## orthorhombic Y2S2Se (space group Immm, #71)
DFT (LDA) results
S-wave velocity of the polycrystalline material: 2.585 km s⁻¹
elastic Debye temperature θD: 291.1 K

## triclinic MgBi4O8 (space group P-1, #2), O-site F (next to 3 Bi), site fraction 1/16
DFT (LDA) results
remark: doubtful: it includes the strain energy of another functional's geometry
energy of substitution: -1.61 eV

## tetragonal VPt4(110) surface (space group I4/m, #87), 13.0 Å thin film
rMS-RPBEl results
theoretical band gap: 0.00 eV

## rhombohedral BaTiO3 (space group R3m, #160), Ti-site Cu, site fraction 1/9
DFT-PBEsol results
theoretical width of the largest electronic gap close to EF: 1.591 eV
theoretical energy gap between occupied and unoccupied states: 0.000 eV
expt.: undoped BaTiO3 (P4mm): band gap 3.2 eV

## tetragonal Ba2SrZn(110) surface (space group P4mm, #99), 5.7 Å thin film
DFT-PBEsol results
electronic density of states near the Fermi level (within about 0.2 eV): 1.290 states/eV per atom

## orthorhombic VCu3Ru5 (space group Imm2, #44)
DFT-PBEsol results
electronic density of states near the Fermi level (within about 0.4 eV): 0.838 states/eV per atom

## rhombohedral PtS2 (space group R-3m, #166), two-dimensional crystal, N = 3 layers
HSE06+D3 results
ionisation energy: 6.30 eV

## tetragonal BaRh2Zn2 (space group I4/mmm, #139)
DFT-PBEsol results
remark: without LO-TO splitting
maximum zone-center phonon frequency (no LO-TO splitting): 232 cm^-1

## orthorhombic TaIrSi(001) surface (space group Pnma, #62), 3.6 Å thin film
DFT-r2SCAN results
electronic density of states near the Fermi level (within about 0.2 eV): 0.954 states/eV per atom

## hexagonal Sc3Au2CuZn3 (space group P-62m, #189)
PET-OMat-S (machine-learned potential) results
remark: doubtful: it relaxed to a cell whose proportions differ from the given one's by over 8%; without LO-TO splitting
maximum zone-center phonon frequency (no LO-TO splitting): 224 cm^-1

## rhombohedral Mn3Fe3Co(11-20) surface (space group R3m, #160), 4.9 Å thin film
DFT-PBEsol results
remark: not the ground state; doubtful
magnetic moment per atom: 1.18 μB per atom

## tetragonal K3NO3 (space group I4cm, #108)
DFT-HSE06 results
theoretical width of the largest electronic gap close to EF: 2.010 eV
theoretical energy gap between occupied and unoccupied states: 1.312 eV

## rhombohedral GeAs2Te4 (space group R-3m, #166), Ge-site Mn, site fraction 1/4
DFT-HSE06 results
theoretical width of the largest electronic gap close to EF: 0.655 eV
theoretical energy gap between occupied and unoccupied states: 0.655 eV
net magnetic moment of the simulation cell (spin only): 5 Bohr magnetons
maximum local spin moment: 4.553 Bohr magnetons

## quaternary Heusler MnRhCoSn(110) surface, 4.3 Å thin film
DFT-r2SCAN results
electronic density of states near the Fermi level (within about 0.2 eV): 0.594 states/eV per atom
spin polarization P close to the Fermi level: -8.22 %
maximum local spin moment: 4.056 Bohr magnetons

## rhombohedral Mg2HfSnO6 (space group R3, #146), neutral vacancy on the Mg sublattice (site 1 of 2), periodic cell with 40 atoms
r2SCAN+rVV10 results
net magnetic moment of the simulation cell (spin only): 2 Bohr magnetons
maximum local spin moment: 0.310 Bohr magnetons

## tetragonal Ca5Bi2O2 (space group P4/mmm, #123)
DFT-PBEsol results
remark: doubtful
static dielectric constant ε0: 24.8

## tetragonal InAl3P4 (space group P-4m2, #115)
HLE17 results
theoretical width of the largest electronic gap close to EF: 2.655 eV
theoretical energy gap between occupied and unoccupied states: 2.655 eV

## monoclinic DyTaO4(010) surface (space group P2/c, #13), 10.9 Å thin film
DFT-HSE06 results
remark: not the ground state
magnetic moment per atom: 0.83 μB per atom

## tetragonal Cs4CaF5 (space group I4/m, #87)
GAM results
remark: doubtful: it includes the strain energy of another functional's geometry
formation enthalpy: -2.74 eV per atom

## La3NTe3 (space group C2/m), P substituting for Te (next to 5 La and 1 Te), 8.33% P
BEEF-vdW results
net magnetic moment of the simulation cell (spin only): 0.999 Bohr magnetons
maximum local spin moment: 0.197 Bohr magnetons

## rhombohedral MgCdZn3Te5(11-20) surface (space group R3m, #160), 4.4 Å thin film
DFT-PBEsol results
ionisation energy: 5.50 eV

## hexagonal Mg3AlB8 (space group P6/mmm, #191), neutral interstitial H, 48-atom cell, μi = μi(pure element)
r2SCAN+D4 results
remark: doubtful: it includes the strain energy of another functional's geometry
formation energy: 0.75 eV

## ZrS2I2 (space group C2/m), neutral Zr vacancy, 30-atom cell, from the pure elements
optB88-vdW results
remark: doubtful: it includes the strain energy of another functional's geometry
formation energy: 6.70 eV

## triclinic InGa5P3Sb3 (space group P1, #1), neutral In interstitial, periodic cell with 24 atoms
DFT-r2SCAN results
largest displacement of a host atom: 2.620 angstrom

## monoclinic KSnFBr2 (space group P21/m, #11), neutral vacancy on the Br sublattice (5-fold site), 30-atom cell, μi = μi(pure element)
HSE06+D3(BJ) results
remark: doubtful: it includes the strain energy of another functional's geometry
formation energy: 3.35 eV

## rhombohedral Mn3Fe4 (space group R3, #146)
r2SCAN+rVV10 results
electronic density of states near the Fermi level (within about 0.4 eV): 0.942 states/eV per atom
spin polarization P close to the Fermi level: 46.54 %
maximum local spin moment: 2.528 Bohr magnetons

## monoclinic NbMo3S3Se5 (space group Cm, #8), neutral vacancy on the Se sublattice (site 5 of 5), periodic cell with 24 atoms
r2SCAN+rVV10 results
electronic density of states near the Fermi level (within about 0.4 eV): 0.386 states/eV per atom

## Zr2Ir3In2 (space group R-3m), neutral Zr vacancy, 28-atom cell
vdW-DF results
electronic density of states near the Fermi level (within about 0.4 eV): 0.430 states/eV per atom

## hexagonal Ni3GaTe2 (space group P63/mmc, #194), two-dimensional crystal, 1 monolayer
SevenNet-0 (machine-learned potential) results
remark: doubtful: it includes the strain energy of another functional's geometry
formation enthalpy: -0.31 eV per atom

## monoclinic LiTlCl4 (space group C2/m, #12), two-dimensional crystal, N = 3 layers
r2SCAN+D4 results
theoretical Eg (direct): 2.629 eV

## triclinic Zn2GeSi2O8 (space group P-1, #2), neutral vacancy on the O sublattice (site 4 of 4), 26-atom cell, μi = μi(pure element)
WC results
remark: doubtful: it includes the strain energy of another functional's geometry
formation energy: 3.44 eV

## Fe3CoPd4Mn4Ni4 (space group P2/m)
DFT-HSE06 results
theoretical band gap: 0.00 eV